[r2SCAN meta-GGA] Mn₃FeP₄ (manganese iron phosphide) (Pm): incompressibility = 128 GPa
[r2SCAN+rVV10] Mg-Pd-In compound MgPdIn (F-43m): incompressibility = 81 GPa
[r2SCAN meta-GGA] β-DyAl₃: incompressibility = 82 GPa
[r2SCAN meta-GGA] Sc₂Ta₃Ge₄ (scandium tantalum germanide) (P2₁/c): incompressibility = 155 GPa
[r2SCAN meta-GGA] Ga₃AlO₆ (gallium aluminum oxide) (R-3): incompressibility = 240 GPa
[GGA-PBEsol] MgTiN2 (R-3m): incompressibility = 213 GPa
[r2SCAN meta-GGA] Ru-Pt compound Ru₂Pt (R-3m): incompressibility = 310 GPa
[r2SCAN+U+rVV10] V₂O₂(OH)₃ (Cm): incompressibility = 98 GPa
[r2SCAN meta-GGA] c-BN: incompressibility = 392 GPa; vs experimental value: bulk modulus 401 GPa (zincblende, ceramic)
[r2SCAN meta-GGA] Y3Ni7Ge4 (Immm): incompressibility = 131 GPa
[r2SCAN meta-GGA] Ag8Al7MoO16 (P-3m1): incompressibility = 168 GPa
[r2SCAN meta-GGA] spinel CuCr₂Te₄: incompressibility = 61 GPa
[r2SCAN+rVV10] In5P3Te3 (Pc): incompressibility = 46 GPa
[r2SCAN meta-GGA] Ag₄HgSi₂S₇ (Cc): incompressibility = 53 GPa
[r2SCAN meta-GGA] BaSrRuO₄ (barium strontium ruthenium oxide) (I4mm): incompressibility = 132 GPa
[r2SCAN meta-GGA] Bi₃SbTe₆ (R3m): incompressibility = 21 GPa
[r2SCAN meta-GGA] Zr₂NiAs (zirconium nickel arsenide) (P2₁/m): incompressibility = 150 GPa
[r2SCAN meta-GGA] LiSc₄O₅ (lithium scandium oxide) (I4/m): incompressibility = 176 GPa
[r2SCAN+rVV10] orthorhombic PdSe2 (Pbca): incompressibility = 45 GPa
[r2SCAN meta-GGA] W-Pt compound W₅Pt₃ (Cmmm): incompressibility = 319 GPa
[GGA-PBEsol] CdP₄ (cadmium phosphide) (P2₁/c): incompressibility = 65 GPa
[r2SCAN+U+rVV10] NiSeO4 (Cmcm): incompressibility = 89 GPa
[r2SCAN meta-GGA] Hf4N3 (R-3m): incompressibility = 236 GPa
[r2SCAN meta-GGA] La-Al compound La₃Al (Pm-3m): incompressibility = 39 GPa